Calculated properties

With WC, we obtain for the magnesium mercury zinc selenide MgHgZn2Se4 in No. 115 (remark: without LO-TO splitting) a highest zone-center phonon of 324 cm-1.
As measured, Cu3SbS4 (I-42m) has a highest zone-centre phonon of 340 cm⁻¹ (nanostructure, micro-Raman). With r²SCAN, we obtain for Cu3SbS4 in No. 215 (on the lattice of Cu3AsS4) (remark: without LO-TO splitting) a highest zone-center phonon of 336 cm-1.
With rVV10, we obtain for Li2H6PtO6 in No. 147 (-0.75% biaxial strain in the (0001) plane) (remark: without LO-TO splitting) a highest zone-center phonon of 3403 cm-1.
With PET-OMAD-S (machine-learned potential), we obtain for intermetallic RuAl7 in No. 47 (remark: without LO-TO splitting) a highest zone-center phonon of 422 cm-1.
Calculations on TiAs in P-6m2 (-3% biaxial strain in the (0001) plane, other dimensions held) with DFT-LDA (remark: without LO-TO splitting) yield a highest zone-center phonon of 329 cm-1.
Calculations on LiB in P63/mmc with r²SCAN (remark: without LO-TO splitting) yield a highest zone-center phonon of 1393 cm-1.
Experimentally, Si0.75Ge0.25 (diamond-type random alloy, Fd-3m) has a highest zone-centre phonon of 502 cm⁻¹ (film, 300 K, Raman scattering). With r²SCAN, we obtain for GeSi3 in No. 115 (at 2 GPa) (remark: without LO-TO splitting) a highest zone-center phonon of 507 cm-1.
With rVV10, we obtain for 3R-niobium diselenide in No. 160 (+1% biaxial strain in the (0001) plane) (remark: without LO-TO splitting) a highest zone-center phonon of 261 cm-1.
With GGA-PBEsol, we obtain for InGaZnO4 (IGZO) in No. 160 (+2% uniaxial strain along [0001]) (remark: without LO-TO splitting) a highest zone-center phonon of 607 cm-1.
Calculations on intermetallic TiRu2AgAl2 in No. 65 with HSE (remark: without LO-TO splitting) yield a highest zone-center phonon of 339 cm-1.
As measured, ZnSiP2 (I-42d) has a highest zone-centre phonon of 494 cm⁻¹ (optical phonon spectroscopy). With GGA-PBEsol, we obtain for ZnSiP2 (zinc silicon phosphide) in No. 33 (remark: without LO-TO splitting) a highest zone-center phonon of 496 cm-1.
Calculations on Y2O2ClI in No. 99 with r²SCAN (remark: without LO-TO splitting) yield a highest zone-center phonon of 534 cm-1.